Computed values

With PBEsol, we obtain for tetragonal K2ScH5 (P4/mmm, no. 123) (on the lattice of K2AlH5) a calculated smallest direct gap of 1.668 eV.
With SCAN, we obtain for α-PbO2-type SnO2 (-4.5% biaxial strain in the (100) plane) a calculated smallest direct gap of 2.177 eV. In experiments on SnO2 (Pbcn), the band gap is 3.74 eV (film, optical transmission).
With HSE06, we obtain for rhombohedral Si2Ge3 (R3m, no. 160) (at 6 GPa) a calculated smallest direct gap of 1.732 eV.
With LAK, we obtain for double perovskite Sr2CoNbO6 (Fm-3m, no. 225) a calculated smallest direct gap of 1.927 eV.
With r2SCAN, we obtain for tetragonal AgYF4 (P4/mmm, no. 123) (on the lattice of AgSbF4) a calculated smallest direct gap of 3.105 eV.
With r2SCAN+SOC, we obtain for rhombohedral MgZnSSe (R3m, no. 160) a calculated smallest direct gap of 2.087 eV.
With HSE06, we obtain for monoclinic RbAsBr4 (C2, no. 5) a calculated smallest direct gap of 3.269 eV.
Calculations on orthorhombic BaSr3Pb4Bi4S2 (Amm2, no. 38) with HSE06 yield a calculated smallest direct gap of 0.297 eV.
With rev-vdW-DF2, we obtain for triclinic C17H22B10 (P-1, no. 2) (at 1 GPa) a calculated smallest direct gap of 2.044 eV.
With r2SCAN0, we obtain for vacancy-ordered double perovskite Rb2SeBr6 (Fm-3m) (at 4 GPa) a calculated smallest direct gap of 3.380 eV.
With HSE12s, we obtain for orthorhombic Pb5Sn2Se7 (Immm, no. 71) (Immm order with 43% unlike pairs) a calculated smallest direct gap of 0.257 eV.
With M06-2X, we obtain for monoclinic SiGe5N8 (Pm, no. 6) a calculated smallest direct gap of 7.495 eV.
With r2SCAN, we obtain for orthorhombic Cs4Mg2Cd2Sb3P (Fmm2, no. 42) (at 1.5 GPa) a calculated smallest direct gap of 0.727 eV.
With evGW0@r2SCAN, we obtain for monoclinic Cs2SrSnGeTe4 (Cm, no. 8) a calculated smallest direct gap of 1.734 eV.
With GW (G₀W₀@HSE06), we obtain for KTlO (C2/m) (-2.4% uniaxial strain along [010]) a calculated smallest direct gap of 3.104 eV.
Calculations on hexagonal TlBr2I (P63/mmc, no. 194) with M05 yield a calculated smallest direct gap of 3.972 eV.
With HSE06, we obtain for hexagonal CuCNS (P63mc, no. 186) a calculated smallest direct gap of 3.555 eV and a hole mass (harmonic mean over directions) of 0.757 m_e. In the lab, CuCNS (rhombohedral beta-CuCNS, R3m) shows a smallest direct gap of 3.84 eV (film, UV-vis absorption).
Calculations on monoclinic CaGa4O7 (C2/c, no. 15) (+2.4% uniaxial strain along [100]) with r2SCAN50 yield a calculated smallest direct gap of 7.853 eV.
Calculations on a 2D slab of Sb4S3Se3 (+1% biaxial strain in its plane) with HSE06@PBE yield a calculated smallest direct gap of 1.884 eV.
With PBEsol, we obtain for MgCdTe2 (Amm2) a calculated smallest direct gap of 1.362 eV.
Calculations on rhombohedral LaYO3 (R-3, no. 148) (+1.5% biaxial strain in the (11-20) plane, other dimensions held) with PBEsol yield a calculated smallest direct gap of 4.303 eV.
With HSE06, we obtain for cubic CaY2O4 (Fd-3m, no. 227) a calculated smallest direct gap of 6.018 eV.
Calculations on monoclinic Ca2BiNbO6 (C2/m, no. 12) (-3% uniaxial strain along [010]) with HSE06 yield a calculated smallest direct gap of 3.115 eV, a hole mass (harmonic mean over directions) of 0.524 m_e, an energy relative to the unstrained cell of 6.818 meV/atom and a uniaxial stress, positive in tension of -5.012 GPa.
With HSE06, we obtain for Be8CoIrAl2 (P-4m2) a calculated smallest direct gap of 0.886 eV and a median energy of the optical transitions of 3.679 eV.
With HSE06, we obtain for rhombohedral RbCuF6 (R-3m, no. 166) (on the lattice of RbAgF6) a calculated smallest direct gap of 2.669 eV and a hole mass (harmonic mean over directions) of 5.450 m_e.
With LDA, we obtain for tetragonal CdBe2HgS4 (I-42m, no. 121) (remark: doubtful: the result may owe much to the strain of another method's geometry) a calculated smallest direct gap of 1.457 eV.
Calculations on cubic Cs2LiInCl6 (Fm-3m, no. 225) with r2SCAN yield a calculated smallest direct gap of 3.530 eV.
With evGW@r2SCAN, we obtain for orthorhombic SnCl2 (Pnma, no. 62) (on the lattice of SnBr2) a calculated smallest direct gap of 4.928 eV. In the lab, unstrained SnCl2 (Pnma) shows a band gap of 3.9 eV (300 K, diffuse reflectance).
Calculations on rhombohedral TiSn2S3Se3 (R3, no. 146) with TASK yield a calculated smallest direct gap of 1.052 eV.
With HSE06, we obtain for orthorhombic BaPbSnO4 (Cmc21, no. 36) a calculated smallest direct gap of 4.432 eV.
Calculations on Y2ScAlN4 (C2/m) with HSE06 yield a calculated smallest direct gap of 2.339 eV.
With DD-r2SCANH, we obtain for hexagonal He (P63/mmc, no. 194) a calculated smallest direct gap of 28.76 eV.